First-principles data

Formula  Symmetry  Case  Theory  Remark  Result  lab value
pyrite-type MnSe2  Pa-3  on the r2SCAN structure  LC-ωPBE  -  computed band gap 6.3 eV  -
bismuthinite (Bi2S3)  -  -  PBE  -  lattice constant a 11.865 Å; lattice constant b 4.019 Å; lattice constant c 11.191 Å  a = 11.345, b = 3.994, c = 11.193 Å (diffraction, on the paper's own axes)
InVO4-III  -  -  BEEF-vdW, Reuss's bound, as under hydrostatic pressure  -  bulk modulus 73 GPa  bulk modulus = 69 GPa (CrVO4-type)
hcp Co  -  -  optB88-vdW  -  isotropic shear modulus 105 GPa; isotropic Young's modulus 272 GPa; isotropic Poisson's ratio 0.295; elastic constant C11 369 GPa; elastic constant C12 174 GPa; elastic constant C13 123 GPa  shear modulus = 76 GPa (ε, hexagonal), Young's modulus = 211 GPa (modulus in tension), Poisson's ratio = 0.31 (polycrystal, 295 K), C11 = 306.3 GPa (hexagonal, single crystal, 298 K), C12 = 165 GPa (hcp, single crystal, 298 K, adiabatic), C13 = 102.7 GPa (hcp, single crystal, 298 K)
hexagonal Ir1 Si3  P63mc, hexagonal  -  r2SCAN, corrected for spin-orbit coupling  -  formation energy 0.1 eV/atom  -
olivine LiNiPO4  -  -  LDA  -  lattice constant a 9.792 Å; lattice constant b 5.726 Å; lattice constant c 4.602 Å  a = 10.036, b = 5.856, c = 4.676 Å (powder X-ray diffraction, on the paper's own axes)
CdI2-type TiCl2  P-3m1, trigonal  -  BEEF-vdW  -  formation energy -1.6 eV/atom  formation enthalpy = -123 kcal/mol, or -1.78 eV/atom (298 K)
carlinite (Tl2S)  -  on the r2SCAN+rVV10 structure  evGW0  -  computed least direct gap 1.73 eV  band gap = 1.12 eV (anti-CdI2-type superstructure, optical absorption)
cubic Ge1 Mn1 Ru2  Fm-3m, cubic  -  PBE0  in its own antiferromagnetic order  net magnetic moment 0.0 μB/atom  -
zinc blende AlP  F-43m, cubic  -  r2SCAN  -  volume 21 Å³/atom  -
pyrochlore Y2Ti2O7  Fd-3m  -  LDA  -  formation energy -3.7 eV/atom  formation enthalpy = -3874 kJ/mol, or -3.65 eV/atom (298 K)
cubic F2 Hg1  Fm-3m, cubic  -  vdW-DF3-opt2  -  lattice constant a 5.578 Å  a = 5.54 Å (fluorite type)
xenotime ErPO4  -  -  B3LYP  -  volume 12 Å³/atom  volume = 11.73 Å³/atom (diffraction)
monoclinic As1 K1 Se2  Cc, monoclinic  -  r2SCAN+D4  -  volume 31 Å³/atom  As1 K1 Se2 (P1): volume = 30.79 Å³/atom (diffraction)
delafossite AgInO2  R-3m, rhombohedral  -  PBE  -  lattice constant a 3.336 Å; lattice constant c 19.087 Å  a = 3.277, c = 18.878 Å (diffraction)
Dy-211 (BaDy2CuO5)  -  -  r2SCAN0  4f levels left out  computed band gap 5.2 eV  -